Simulation summary

PBE+D3(BJ) predicts that Sb3B5N8 in P3m1 has an energy of formation of 0.17 eV/atom.
Experiment gives unstrained TiTe2 (P-3m1) a band gap of 0 eV (metallic, no gap). rev-vdW-DF2 gives 1T-titanium ditelluride (-2.4% biaxial strain in the (0001) plane, other dimensions held) a calculated band gap of 0.00 eV.
PBE+D3(BJ) predicts that HfZr2Se6 (hafnium zirconium selenide) in C2/m (+1.6% uniaxial strain along [100]) has a volume of 24.6 Å³/atom.
PW91 gives LiSbCr4O8 in Imm2 a net moment of 0.00 μB/atom.
GFN1-xTB (tight binding) gives ordered InP0.8Sb0.2 in Imm2 (remark: without LO-TO splitting) a top optical phonon of 344 cm-1.
HSE06 gives a sheet of ordered HfNCl0.75Br0.25 (remark: doubtful) an electron affinity of 3.61 eV.
PBEsol gives intermetallic Co2CuAl2 in R-3m (-3.6% biaxial strain in the (0001) plane) a density of states within about 0.2 eV of the Fermi level of 1.124 states/eV per atom, a spin polarisation near the Fermi level of -51.35 % and a largest spin moment on one atom of 1.003 μB.
PBE gives IrCo2 in P3m1 (-3% biaxial strain in the (0001) plane, other dimensions held) a calculated band gap of 0.00 eV.
GFN1-xTB (tight binding) gives SnSi4C5 in P3m1 (+1.5% uniaxial strain along [11-20]) (remark: doubtful) a mean electron mass of 0.75 m_e.
r²SCAN predicts that Cs2Cr2Al2O7 in Imm2 has a largest spin moment on one atom of 1.920 μB.
PBE predicts that GaAlNAs in P3m1 has a density of states within about 0.2 eV of the Fermi level of 0.106 states/eV per atom.
BLYP gives half-Heusler YPdBi in F-43m (+3% uniaxial strain along [110]) a volume of 27.1 Å³/atom.
PBEsol predicts that PtAl2 in Fm-3m (on the lattice of PtIn2) has a bulk modulus of 39 GPa.
r²SCAN gives SbAlO3 in P4mm a hole mass (harmonic mean over directions) of 0.447 m_e.
revPBE+D3(BJ) gives LiAg3 in I4/mmm a density of states within about 0.2 eV of the Fermi level of 0.289 states/eV per atom and a mean Fermi velocity of 10.89 10⁵ m/s.
MACE-MPA-0+D3(BJ) (machine-learned potential) gives Ca3SiSe in Imma (-1% biaxial strain in the (001) plane) (remark: without LO-TO splitting) a top optical phonon of 246 cm-1.